Calculated properties

With r2SCAN+D3(BJ), we obtain for the (111) facet of L12 Rh3Ta (Pm-3m, no. 221) (8.9 Å thick) a near-Fermi-level density of states (DOS, window half-width ≈ 0.2 eV) of 0.959 states/eV per atom. Calculations on a neutral O interstitial in Sn4GeTe5 (C2/m, no. 12) (30-atom host supercell) with r2SCAN yield a max. displacement of host atoms of 0.537 Å. Calculations on the (100) facet of Al4Mo (I4/m, no. 87) (6.5 Å thick) with LDA (remark: doubtful: it includes the strain energy of another functional's geometry) yield a surface energy γ of 2.04 J/m2. With PBEsol, we obtain for a Cu dopant on a Ni site (next to 8 Ni and 4 V) in Ni5V4 (I4/mmm, no. 139) (1/15 substitution) an energy of substitution of 0.49 eV. Calculations on L12 Ir3Hf with AM05 yield a near-Fermi-level density of states (DOS, window half-width ≈ 0.4 eV) of 0.754 states/eV per atom. Calculations on a neutral Se interstitial in Cd2Mg2SeTe3 (R3m, no. 160) (32-atom host supercell) with SCAN0 yield a calculated largest energy gap near the Fermi level of 2.437 eV and a calculated energy separation between the highest filled and lowest empty states of 2.437 eV. Calculations on ScRbGeCl6 (P312, no. 149) with PBEsol yield a polycrystalline shear modulus in the Voigt-Reuss-Hill approximation of 5.51 GPa, a VRH-averaged elastic modulus E of 14.90 GPa, an elastic stiffness c11 of 32.88 GPa, an elastic stiffness c12 of 22.01 GPa and an elastic stiffness c13 of 12.03 GPa. Calculations on a Sn dopant on a Pb site in PbCsCO3F (P-6m2, no. 187) (1/6 substitution) with CAM-B3LYP (remark: doubtful: the cell's symmetry or starting geometry may have kept it from a lower structure) yield a calculated largest energy gap near the Fermi level of 7.644 eV and a calculated energy separation between the highest filled and lowest empty states of 7.644 eV. In the lab, undoped PbCsCO3F (P-6m2) shows a band gap of 4.15 eV.